compound; symmetry; system; theory; remark; highest Γ-point phonon frequency [1/cm]; expt.
SrCaLa4In2N2; No. 139; uniaxially strained by +3.6% along [110]; CHGNet 0.3.0 (machine-learned potential); without LO-TO splitting; 286; -
CdZn4Te5; No. 160; -; DFT (PBEsol); without LO-TO splitting; 196; -
macedonite (PbTiO3); -; -1% isotropic strain within the (110) plane; DFT (PBEsol); without LO-TO splitting; 664; unstrained PbTiO3 (tetragonal perovskite, P4mm): highest zone-centre phonon 626.8 cm⁻¹ (ceramic, 300 K, unpolarised Raman)
Gd3YO; Pm-3m; at 0.5 GPa; hybrid DFT (HSE06); without LO-TO splitting; 210; -